DFT results

With r2SCAN+D3(BJ)-ATM, we obtain for ZrTi2CuIn2 [I4/mmm] a volume of 18 Å^3/atom.

With LDA, we obtain for the Sc-Ni-Al compound Sc₃NiAl₅ [#189] a volume of 17 Å^3/atom.

With r2SCAN, we obtain for omega-Nb [#191] (+3% uniaxial deformation along [11̄00]) a volume of 19 Å^3/atom. In the lab, unstrained Nb (Im-3m) shows a volume of 18.56 Å³/atom (diffraction).

With PBEsol, we obtain for Mn₂OsSi (manganese osmium silicide) [#216] (remark: not the ground state) a volume of 12 Å^3/atom.